{"formula": "monoclinic CoGeO3", "case": "(001) surface plane, 4.9 Å thick film", "xc": "hybrid DFT (HSE06)", "largest atomic spin magnetic moment [μB]": 2.616}
{"formula": "tetragonal Rb3MnH5", "sg": "I4/mcm", "xc": "DFT (PBEsol)", "remark": "not the ground state", "largest atomic spin magnetic moment [μB]": 3.448}
{"formula": "monoclinic TiVO4", "sg": "C2/m", "xc": "MVS", "largest atomic spin magnetic moment [μB]": 0.953}
{"formula": "Fe2Pt", "case": "(001) film, about 11 Å thick, with Cu for the outermost Fe", "xc": "DFT (LDA)", "largest atomic spin magnetic moment [μB]": 2.805}
{"formula": "tetragonal Tl3CoCl5", "sg": "I4/mcm", "xc": "BEEF-vdW", "largest atomic spin magnetic moment [μB]": 2.434}
{"formula": "SmNbO4", "sg": "C2/c", "xc": "DFT (r2SCAN)", "largest atomic spin magnetic moment [μB]": 4.822}
{"formula": "orthorhombic Ca2VO3", "sg": "Immm", "xc": "PBEsol+U", "largest atomic spin magnetic moment [μB]": 2.638}
{"formula": "rhombohedral Ag3Mn3VSe8", "sg": "R-3m", "xc": "hybrid DFT (HSE06)", "largest atomic spin magnetic moment [μB]": 4.279}
{"formula": "trigonal CsScMnBr6", "sg": "P312", "xc": "rSCAN", "largest atomic spin magnetic moment [μB]": 4.548}
{"formula": "Ca2MnI6", "sg": "R-3", "case": "sheet, 2 layers", "xc": "BEEF-vdW", "largest atomic spin magnetic moment [μB]": 4.404}
{"formula": "Ac2ZnMnO6", "sg": "C2/m", "xc": "optPBE-vdW", "largest atomic spin magnetic moment [μB]": 2.672}
{"formula": "Tl2PdHg2Cl8", "sg": "C2/m", "case": "Ca substituting for Tl, 1 in 4", "xc": "DFT (r2SCAN)", "remark": "doubtful", "largest atomic spin magnetic moment [μB]": 0.469}
{"formula": "tetragonal CaRuO4", "sg": "I41", "xc": "AM05", "largest atomic spin magnetic moment [μB]": 0.928}
{"formula": "wolframite NiWO4", "xc": "WC", "remark": "not the ground state", "largest atomic spin magnetic moment [μB]": 1.564, "experimental value": "ordered moment = 2.25 μB (single crystal, for Ni, single-crystal neutron diffraction)"}
{"formula": "double perovskite Sr2CoNbO6", "sg": "Fm-3m", "case": "Zn substituting for Co, site fraction 1/4", "xc": "GAM", "largest atomic spin magnetic moment [μB]": 2.974}
{"formula": "tetragonal Ba2Fe2OSe2F2", "sg": "I4/mmm", "case": "(100) surface plane, 4.1 Å thick film", "xc": "HISS", "largest atomic spin magnetic moment [μB]": 3.471}